[PET-OMat-S (machine-learned potential)] Pt4AgAuIn2 [P4/mmm] (remark: without LO-TO splitting): highest phonon wavenumber at q = 0 (without LO–TO splitting) = 168 cm⁻¹
[PET-OMat-S (machine-learned potential)] Ir₃CoSi₄ [#6] (remark: without LO-TO splitting): highest phonon wavenumber at q = 0 (without LO–TO splitting) = 457 cm⁻¹
[PBE+D3(BJ)] Sb₂SSeTe, nanosheet, +3% equibiaxial in-plane strain (remark: without LO-TO splitting): highest phonon wavenumber at q = 0 (without LO–TO splitting) = 225 cm⁻¹
[DFT (PBEsol)] HfMg₄N₄ [#215] (remark: without LO-TO splitting): highest phonon wavenumber at q = 0 (without LO–TO splitting) = 673 cm⁻¹
[PET-OMAD-S (machine-learned potential)] SnSi3 [P3m1], -0.8% uniaxial strain along [11-20] (remark: without LO-TO splitting): highest phonon wavenumber at q = 0 (without LO–TO splitting) = 447 cm⁻¹
[GFN1-xTB (tight binding)] Mo₂HfWS₈ [#187] (remark: doubtful: it relaxed to a cell whose proportions differ from the given one's by over 8%; without LO-TO splitting): highest phonon wavenumber at q = 0 (without LO–TO splitting) = 417 cm⁻¹
[SevenNet-l3i5 (machine-learned potential)] NaO [#71] (remark: without LO-TO splitting): highest phonon wavenumber at q = 0 (without LO–TO splitting) = 780 cm⁻¹; vs lab value: NaO (P-62m): highest zone-centre phonon 793 cm⁻¹ (powder, Raman spectroscopy)
[SevenNet-l3i5+D3(BJ) (machine-learned potential)] GaIn₅Se₅S [#156] (remark: without LO-TO splitting): highest phonon wavenumber at q = 0 (without LO–TO splitting) = 264 cm⁻¹
[DFT (PBEsol)] Fe₃Sb [#221] (remark: without LO-TO splitting): highest phonon wavenumber at q = 0 (without LO–TO splitting) = 255 cm⁻¹
[PET-OMat-S+D3(BJ) (machine-learned potential)] InS [#194], in the unit cell of InSe (remark: without LO-TO splitting): highest phonon wavenumber at q = 0 (without LO–TO splitting) = 260 cm⁻¹; vs lab value: unstrained InS (Pnnm): highest zone-centre phonon 317.6 cm⁻¹ (single crystal, 300 K, Raman scattering)
[GFN1-xTB (tight binding)] Ti3SiC4 [P-43m] (remark: without LO-TO splitting): highest phonon wavenumber at q = 0 (without LO–TO splitting) = 738 cm⁻¹
[r2SCAN meta-GGA] Nb₂O₅ [#55], uniaxial strain ε = -0.5% along [010] (remark: without LO-TO splitting): highest phonon wavenumber at q = 0 (without LO–TO splitting) = 995 cm⁻¹; vs lab value: unstrained Nb2O5 (H, P2/m): highest zone-centre phonon 995 cm⁻¹ (298 K)
[MACE-MPA-0 (machine-learned potential)] Al₅Ag [#12] (remark: without LO-TO splitting): highest phonon wavenumber at q = 0 (without LO–TO splitting) = 258 cm⁻¹
[revPBE] tetrataenite (FeNi) (remark: without LO-TO splitting): highest phonon wavenumber at q = 0 (without LO–TO splitting) = 280 cm⁻¹
[SevenNet-l3i5 (machine-learned potential)] ZrSnS4 [Pc] (remark: without LO-TO splitting): highest phonon wavenumber at q = 0 (without LO–TO splitting) = 336 cm⁻¹
[PET-OMat-S (machine-learned potential)] SnFe₂PbO₆ [#146] (remark: without LO-TO splitting): highest phonon wavenumber at q = 0 (without LO–TO splitting) = 623 cm⁻¹
[DFT (PBEsol)] FeS₂ [#58], in the unit cell of FeSe₂ (remark: without LO-TO splitting): highest phonon wavenumber at q = 0 (without LO–TO splitting) = 354 cm⁻¹; vs lab value: unstrained FeS2 (pyrite, cubic, Pa-3): highest zone-centre phonon 430 cm⁻¹ (single crystal, 300 K, micro-Raman)
[DFT (PBEsol)] zinc-blende SiGe [F-43m] (remark: without LO-TO splitting): highest phonon wavenumber at q = 0 (without LO–TO splitting) = 409 cm⁻¹; vs lab value: Si0.5Ge0.5 (diamond-type random alloy, Fd-3m): highest zone-centre phonon 490 cm⁻¹ (film, 300 K, Raman scattering)
[DFT-LDA] AlScLa₂O₆ [#123] (remark: without LO-TO splitting): highest phonon wavenumber at q = 0 (without LO–TO splitting) = 778 cm⁻¹
[DFT-LDA] SiH [#164], -3% biaxial strain parallel to (0001) (remark: without LO-TO splitting): highest phonon wavenumber at q = 0 (without LO–TO splitting) = 2121 cm⁻¹
[PET-OMat-S (machine-learned potential)] GaGeN₂ [#194] (remark: without LO-TO splitting): highest phonon wavenumber at q = 0 (without LO–TO splitting) = 795 cm⁻¹
[DFT (PBEsol)] PbHgSe₂ [#123] (remark: without LO-TO splitting): highest phonon wavenumber at q = 0 (without LO–TO splitting) = 127 cm⁻¹
[vdW-DF2] AlCuRu [#216], -1.5% biaxial strain parallel to (111) (remark: without LO-TO splitting): highest phonon wavenumber at q = 0 (without LO–TO splitting) = 257 cm⁻¹
[DFT (PBEsol)] α-GaLiO₂, uniaxial strain ε = +1.2% along [11-20] (remark: without LO-TO splitting): highest phonon wavenumber at q = 0 (without LO–TO splitting) = 562 cm⁻¹
[PET-MAD-S 1.6 (machine-learned potential)] Ta₂VCN₂ [#156] (remark: without LO-TO splitting): highest phonon wavenumber at q = 0 (without LO–TO splitting) = 719 cm⁻¹
[rigid-ion Morse (force field)] ZrAl₂SrO₆ [#121] (remark: without LO-TO splitting): highest phonon wavenumber at q = 0 (without LO–TO splitting) = 886 cm⁻¹
[DFT (PBEsol)] SnSiO₄ [#65], +0.5% biaxial strain parallel to (010) (remark: without LO-TO splitting): highest phonon wavenumber at q = 0 (without LO–TO splitting) = 816 cm⁻¹
[r2SCAN meta-GGA] SnHfSe₄, nanosheet (remark: without LO-TO splitting): highest phonon wavenumber at q = 0 (without LO–TO splitting) = 243 cm⁻¹
[DFT (PBEsol)] PbCd [#187] (remark: without LO-TO splitting): highest phonon wavenumber at q = 0 (without LO–TO splitting) = 101 cm⁻¹
[DFT (PBE)] AlGaP₂ [#156], ε = +1.6% along [0001], all other strain components zero (remark: without LO-TO splitting): highest phonon wavenumber at q = 0 (without LO–TO splitting) = 419 cm⁻¹
[PET-OMAD-S (machine-learned potential)] WTe₂, nanosheet, +2% equibiaxial in-plane strain (remark: without LO-TO splitting): highest phonon wavenumber at q = 0 (without LO–TO splitting) = 238 cm⁻¹
[DFT (PBE)] Na2TaSbO6 [R-3] (remark: without LO-TO splitting): highest phonon wavenumber at q = 0 (without LO–TO splitting) = 864 cm⁻¹